First-principles data

Crystal, Space group, Case, Functional, Remark, Atomic volume [Å3/atom], measured
Cd3SnO, Pm-3m, -, PBEsol, doubtful, 19.9, -
monoclinic CGeSi3, C2/m, -, r²SCAN, -, 16.4, -
C4H6I2N2Zn, Cmcm, -, HSE06+D3, -, 17.7, "volume 17.37 Å³/atom (220 K, diffraction)"
TaNbNi2Si2, Pmn21, at 4 GPa, HSE06, -, 13.0, -
tetragonal In2BiAs, P-4m2, -, SCAN+rVV10, -, 32.4, -
orthorhombic VS, Pnma, "biaxial ε_∥ = -2.4%, (010) plane", r²SCAN, -, 13.2, unstrained VS (Pnma): volume 14.11 Å³/atom (diffraction)
tetragonal Pt5CuP, P4/mmm, -1.2% uniaxial deformation along [100], PBEsol, -, 14.5, -
orthorhombic MgTiHgGa, Pmmm, -, vdW-DF-C09, -, 17.3, -
monoclinic ordered TiS0.5Se1.5, Pm, -, rev-vdW-DF2, -, 20.8, -
tetragonal SrPt2SnGe, P4/nmm, -, r²SCAN+SOC, -, 21.1, -
Ni3Sn-type Ti3In, -, "biaxial ε_∥ = -1%, (0001) plane", PET-OMat-S (machine-learned potential), -, 18.0, -
CaPbHfNbO6, P4/nmm, -, MACE-MPA-0 (machine-learned potential), -, 13.8, -